{"compound": "V2MoAu", "space_group": "P4/mmm, tetragonal", "system": "on the lattice of Ti2MoAu", "method": "DFT-r2SCAN", "lowest optical phonon at the zone centre (negative if imaginary) [cm⁻¹]": 91.10}
{"compound": "Sn2InN", "space_group": "R3m, rhombohedral", "method": "MACE-MPA-0 (machine-learned potential)", "remark": "without LO-TO splitting", "highest zone-center phonon [cm⁻¹]": 427}
{"compound": "Ag2PbO2", "space_group": "C2/c", "experiment": "volume 17.34 Å³/atom (diffraction)", "method": "AM05", "volume [Å³ per atom]": 17}
{"compound": "2H-YCuO2", "space_group": "P63/mmc, hexagonal", "system": "+1.6% uniaxial strain along [0001]", "method": "r²SCAN+D3(BJ)-ATM", "volume [Å³ per atom]": 15}
{"compound": "Sr2PtH4", "space_group": "I4/mmm, tetragonal", "system": "+2% biaxial strain in the (001) plane", "method": "r²SCAN+D3(BJ)", "calculated band gap [eV]": 1.4}
{"compound": "ScAgSSe", "space_group": "Cm, monoclinic", "system": "-2% biaxial strain in the (010) plane", "method": "DFT-PBEsol", "energy relative to the unstrained cell [meV/atom]": 6.375, "mean in-plane stress, positive in tension [GPa]": -2.599}
{"compound": "NbRuIrCo", "space_group": "Pmmm, orthorhombic", "system": "at 4.5 GPa", "method": "DFT-PBEsol", "remark": "without LO-TO splitting", "highest zone-center phonon [cm⁻¹]": 221}
{"compound": "NaRb2TlCl6", "space_group": "R-3, rhombohedral", "method": "DD-PBE0", "calculated smallest direct gap [eV]": 4.864}
{"compound": "Ca2Mg4Te3S3", "space_group": "C2/m, monoclinic", "method": "DFT (LDA)", "electron effective mass [electron masses]": 0.41}
{"compound": "KCuO", "space_group": "Cmcm, orthorhombic", "method": "HSE03", "calculated smallest direct gap [eV]": 2.339, "shear modulus (Hill average) [GPa]": 8.11, "Young's modulus (Hill average) [GPa]": 22.11, "Poisson's ratio (Hill average)": 0.362, "longitudinal speed of sound in a polycrystal [km/s]": 3.551, "transverse speed of sound in a polycrystal [km/s]": 1.649}
{"compound": "CaPbMo2O8", "space_group": "I-4, tetragonal", "method": "PET-OMAD-S (machine-learned potential)", "volume [Å³ per atom]": 14}
{"compound": "Be5Ti", "space_group": "P6/mmm", "method": "optPBE-vdW", "remark": "without LO-TO splitting", "highest zone-center phonon [cm⁻¹]": 745}
{"compound": "Ba2LaZrO6", "space_group": "C2/m, monoclinic", "system": "-0.8% uniaxial strain along [010]", "method": "DFT-PBEsol", "lowest optical phonon at the zone centre (negative if imaginary) [cm⁻¹]": 63.82}
{"compound": "Co3Si", "space_group": "Fm-3m, cubic", "method": "DFT-r2SCAN", "remark": "without LO-TO splitting", "highest zone-center phonon [cm⁻¹]": 336}
{"compound": "Y3CuSnS7", "space_group": "P63, hexagonal", "method": "DFT-PBEsol", "remark": "without LO-TO splitting", "highest zone-center phonon [cm⁻¹]": 387}
{"compound": "Cs2PdBr3Cl", "space_group": "Amm2", "method": "LC-ωPBE", "calculated band gap [eV]": 8.3}
{"compound": "Pt2Cd2SSe3", "space_group": "R3m, rhombohedral", "method": "DFT-r2SCAN", "formation energy [eV per atom]": -0.3}
{"compound": "SrH2PbO2Br2", "space_group": "Cm", "method": "HSE03", "volume [Å³ per atom]": 20}
{"compound": "PbSe", "space_group": "I4/mmm, tetragonal", "experiment": "PbSe (Fm-3m): band gap 0.28 eV (direct)", "method": "DD-r²SCANH", "calculated band gap [eV]": 0.8}
{"compound": "As4SeS3Cl4", "space_group": "Cm, monoclinic", "method": "HSE06+D3(BJ)", "volume [Å³ per atom]": 24}
{"compound": "SrRuIrSe6", "space_group": "P312, trigonal", "method": "PET-OMat-S (machine-learned potential)", "formation energy [eV per atom]": -0.5}
{"compound": "LiHfRhSi", "space_group": "F-43m, cubic", "method": "DFT (LDA)", "remark": "doubtful", "electron effective mass [electron masses]": 0.90}
{"compound": "MgZn3S3Se", "space_group": "Amm2, orthorhombic", "system": "-2% biaxial strain in the (001) plane", "method": "DFT-PBEsol", "lowest optical phonon at the zone centre (negative if imaginary) [cm⁻¹]": 59.53, "mean electronic relative permittivity": 5.872, "long-wavelength refractive index (mean over directions)": 2.423}
{"compound": "MgBiO3", "space_group": "R3, rhombohedral", "method": "DFT-HSE06", "calculated band gap [eV]": 2.0}